{"formula": "InAl2Sb3", "sg": "Imm2, #44", "case": "(010) facet, film 13.5 angstroms in thickness", "xc": "GGA-PBE", "ionisation energy [eV]": 4.70}
{"formula": "HfTiO4 (hafnium titanate)", "sg": "Pc, #7", "case": "H_{i}^×, 24-site supercell", "experiment": "HfTiO4 (orthorhombic, Pbcn): optical gap 3.42 eV (film, annealed, indirect allowed transition, XPS Hf:Ti 0.38:0.62, optical absorption)", "xc": "TPSS", "computed max. energy gap near E_F [eV]": 2.755, "computed energy gap between occupied and unoccupied states [eV]": 0.357}
{"formula": "AlGa3N4", "sg": "Pm-3m, #221", "experiment": "AlGa3N4 (alloy, P63mc): band gap 3.95 eV (film, 106 nm, 300 K, spectroscopic ellipsometry)", "xc": "HSE06", "computed band gap [eV]": 2.22}
{"formula": "InAlP2", "sg": "R3m, #160", "case": "(11-20) facet, film 6.0 angstroms in thickness", "xc": "GGA-PBE", "E_vac − E_CBM [eV]": 4.67}